compound; space group; method; bulk elastic modulus [GPa]; lab value
CoTi; #221; DFT (PBE); 165; bulk modulus 154 GPa
Laves phase KBi2; -; DFT (r2SCAN); 32; -